alpha-BiB3O6 (C2) by r²SCAN → volume 11 Å³ per atom; vs expt.: volume 11.13 Å³/atom (diffraction)
Br1 Cs1 F2 (P4/mmm) by the Bethe-Salpeter equation (on r2SCAN's bands) → binding energy of the lowest singlet exciton by the Bethe-Salpeter equation 2.947 eV, separation of the lowest singlet from the first that isn't dark 2412 meV, height of the lowest singlet exciton above the lowest triplet 904.5 meV
K4TiO4 (P-43m) by HSE06 → magnetic moment 0.0 μB per atom
H2 Rb2 Se1 Te1 (C2/m) by r2SCAN+rVV10 → magnetic moment 0.0 μB per atom